Computed values

Crystal & Symmetry & System & Functional & Remark & Result & expt. \\
\hline
MgGeO3 & R32 & - & MS2 & doubtful: it includes the strain energy of another functional's geometry & formation energy -2.16 eV/atom & MgGeO3 (phase not stated): formation enthalpy = -1208.3 kJ/mol, or -2.5046 eV/atom (298 K) \\
Sb$_2$Se$_2$SnTe$_2$ & R$\bar{3}$m, No. 166 & Bi-for-Sn substitution (BiSn), sublattice concentration 1/4 & DFT-r2SCAN & - & lattice constant a 4.284 Å; lattice constant c 38.22 Å; mean distance from the doped site to its 6 nearest neighbours 2.971 Å; change in volume per atom 1.011 % & - \\
rock-salt CaO & Fm-3m & (110) surface, 3.4 Å film & DFT-PBE & - & electron affinity 1.53 eV & CaO (Fm-3m): electron affinity = 0.8 eV (approximate) \\
AsIn$_4$Sb$_3$ & P$\bar{4}$3m, No. 215 & - & PET-OMat-S (machine-learned potential) & - & volume 34.8 Å³/atom & - \\
Sb$_4$Se$_3$Te$_3$ & Pm, No. 6 & - & HSE06@PBE & - & calculated smallest direct gap 0.606 eV & - \\
dizinc titanate & P4$_3$22, No. 95 & Zr-for-Ti substitution (ZrTi), sublattice concentration 1/4 & MACE-MPA-0 (machine-learned potential) & - & substitution energy -0.37 eV & - \\
Ba$_2$S$_3$ & I4$_1$md, No. 109 & - & DFT-PBEsol & - & volume 27.6 Å³/atom & - \\
C$_2$Mo$_2$NbTa & P3m1, No. 156 & N-for-C substitution (NC) (next to 6 Mo), 25% N doping & DFT-PBEsol & - & density of states within about 0.4 eV of the Fermi level 0.479 states/eV per atom & - \\
PSnSr (100) & P4/nmm, No. 129 & 4.3 Å thick layer & DFT-PBEsol & - & work function 3.36 eV & - \\
Cd3ZnO4 & C2/m & (010) surface, 4.9 Å film & PBE0 & - & calculated smallest direct gap 1.669 eV & bulk Cd3ZnO4 (alloy, Fm-3m): optical gap = 2.8 eV \\
boron monophosphide & P6$_3$/mmc, No. 194 & - & SCAN & doubtful: the gap is so narrow that the bands may be inverted & hole mass (harmonic mean over directions) 0.264 m_e & - \\
TiGeN2O & Cc & - & DFT-PBEsol & - & static dielectric constant 9.3 & - \\
Ge$_2$MgO$_6$Zn & R3, No. 146 & F-for-O substitution (FO) (3-fold site), sublattice concentration 1/24 & DFT (LDA) & doubtful: it includes the strain energy of another functional's geometry & substitution energy 1.50 eV & - \\
ZnS & - & (10-10) film, about 13 Å thick, with O for the outermost S & HSE06@PBE & - & calculated band gap 2.72 eV & - \\
Bi$_2$MnSe$_4$ & P$\bar{1}$, No. 2 & - & DFT (LDA) & not the ground state & largest spin moment on one atom 4.631 μB & Bi2MnSe4 (C2/m): ordered moment = 3.45 μB (single crystal, for Mn, 4.2 K, single-crystal neutron diffraction) \\
InGa2Al2N5 & Cm & - & SevenNet-0 (machine-learned potential) & - & shear modulus (Hill average) 87.30 GPa; Young's modulus (Hill average) 224.3 GPa; Poisson's ratio (Hill average) 0.285; Vickers hardness (empirical estimate) 13.18 GPa & - \\